Calculated properties

Compound	Space group	System	Method	Remark	Volume [Å³/atom]	experimental value
Ba2SrTi3O9	No. 25	-0.5% axial strain in the [100] direction	rigid-ion Morse (force field)	doubtful	12.6	-
sodium zinc fluoride (NaZnF3)	No. 63	pressurized to 16 GPa	MACE-MPA-0 (machine-learned potential)	-	10.1	NaZnF3 (Pnma) at ambient pressure: volume = 11.72 Å³/atom (293 K, diffraction)
Ta3Ga2	P4/mbm	-	PET-MAD-S 1.6 (machine-learned potential)	-	16.5	-
CaLaNiO4	No. 63	-	PBE+U	-	12.7	-